DFT results

| crystal | space group | system | functional | E_form [eV atom⁻¹] | experiment |
|---|---|---|---|---|---|
| WRh2Zn | Fm-3m | - | r2SCAN | -0.11 | - |
| Zr6CN3 | R3 | - | r2SCAN | -1.36 | - |
| ordered Cd0.5Zn0.5O | Pna2_1 | - | r2SCAN | -1.41 | - |
| Ga2Si4O11 | P1 | no spin | r2SCAN+U | -2.78 | - |
| SrNi | P6_3/mmc | no spin | r2SCAN+rVV10 | -0.01 | - |
| MnZn2P2 | P-3m1 | - | r2SCAN | -0.31 | - |
| CoGa(BO3)2 | R-3 | - | r2SCAN | -2.11 | - |
| ordered ZnI1.5Br0.5 | Cmc2_1 | - | HSE06 | -0.81 | - |
| MnFe6Ga6 | Immm | - | r2SCAN | -0.15 | - |
| TlDy15O23(O2) | P1 | - | HSEsol | -3.51 | - |
| NiPd5 | P4/mmm | - | r2SCAN | -0.01 | - |
| BaNi5Ga3 | Pmma | - | r2SCAN | -0.31 | - |
| WBAs | Cmcm | - | r2SCAN | -0.01 | - |
| SrO2·8H2O | P2/c | - | r2SCAN | -1.16 | SrO2(H2O)8 (P4/mcc): formation enthalpy -722.6 kcal/mol (298 K) |
| LaNiSb | P6_3/mmc | - | r2SCAN | -0.97 | - |
| LaCoO3 | P2_1/m | - | r2SCAN+U | -2.50 | LaCoO3 (R-3c): formation enthalpy -1232 kJ/mol, or -2.554 eV/atom (powder, 298.15 K, acid solution calorimetry) |